First-principles data

Within DFT-r2SCAN, the (031) surface of Nd2HfBO2N3 [Pnma] is found to have a surface energy of 1.09 J/m2.
Within DFT-HSE06, titanium pyroarsenate (TiAs2O7) [C2] is found to have a V/N of 12.7 Å3/atom. Experimentally, TiAs2O7 (C2/c) has a volume of 12.46 Å³/atom (298 K, diffraction).
Cd5 O10 P2 [P21/c] was studied in the study of doping limits (r²SCAN+rVV10, against HSE06's band edges), where its p-type Fermi-level pinning energy above the valence-band maximum equals 1.19 eV and its upper limit of the Fermi level under n-type doping, measured down from the CBM equals -0.34 eV.
Within DFT-r2SCAN, IrPt8Zn2Al [P4/mmm] is found to have a magnetization M of 0.00 μ_B/atom.